Computed values

## MoMn₅Ir₂ (Amm2), -1.6% (010) biaxial strain
PBE results
calculated band-gap energy: 0.00 eV

## CoSbS (cobalt antimony sulfide) (P2₁3), [001] axis strained uniaxially by -1%
PBE0 results
remark: doubtful: the step to a band edge, which was taken from another method's bands, may not hold here
calculated band-gap energy: 2.22 eV
experimental value: unstrained CoSbS (Pbca): band gap = 0.62 eV (single crystal, 10 K, absorption edge in optical conductivity)

## α-lithium aluminum oxide, [0001] axis strained uniaxially by -1.5%
HSE06@PBE results
calculated band-gap energy: 8.06 eV

## B-α cesium tin triiodide, [001] axis strained uniaxially by -2%
HSE06 results
calculated band-gap energy: 0.72 eV

## ZnCdNb₂O₇ (Imma)
HSE06@PBE results
calculated band-gap energy: 3.38 eV

## MgZnO2 (R-3m)
r²SCAN results
calculated band-gap energy: 3.34 eV
experimental value: MgZnO2 (alloy, P63mc): band gap = 4.5 eV (film)

## rock-salt sodium bromide (Fm3̄m)
GW (G₀W₀@PBE) results
calculated band-gap energy: 6.49 eV
experimental value: band gap = 7.1 eV

## LiC (P6̄m2)
PBE results
calculated band-gap energy: 0.00 eV

## B2Te3 (R-3c)
HSE06@PBE results
calculated band-gap energy: 0.96 eV

## 4H-SiC (P63mc), +1.5% biaxial strain in the (0001) plane
GW (G₀W₀@PBE) results
calculated band-gap energy: 3.00 eV
experimental value: unstrained SiC (4H, P63mc): band gap = 3.26 eV (below 5 K)

## LaLuSc₂O₆ (R3)
HSE06 results
calculated band-gap energy: 5.84 eV

## cubic LAO (Pm3̄m), [111] axis strained uniaxially by -0.8%
r²SCAN results
calculated band-gap energy: 4.00 eV
experimental value: unstrained LaAlO3 (R-3c): band gap = 5.6 eV (single crystal, optical measurement)